DFT results

| Compound | Symmetry | Case | Functional | Remark | Result | experiment |
|---|---|---|---|---|---|---|
| tetragonal Sr2TiSnO6 | No. 123 | at 7.5 GPa | r²SCAN | doubtful | hole eff. mass (directional harmonic avg.) 1.099 mₑ | - |
| cubic magnesia | No. 223 | - | PW91 | - | calculated minimum direct energy gap 2.891 eV | MgO (Fm-3m): band gap 7.8 eV |
| SrNiOTe | Cmcm | at 2 GPa | GGA-PBEsol | - | V/N 19.8 Å³ per atom | - |
| alpha-boron | - | - | DFT-LDA | - | V/N 7.0 Å³ per atom | volume 7.32 Å³/atom (diffraction) |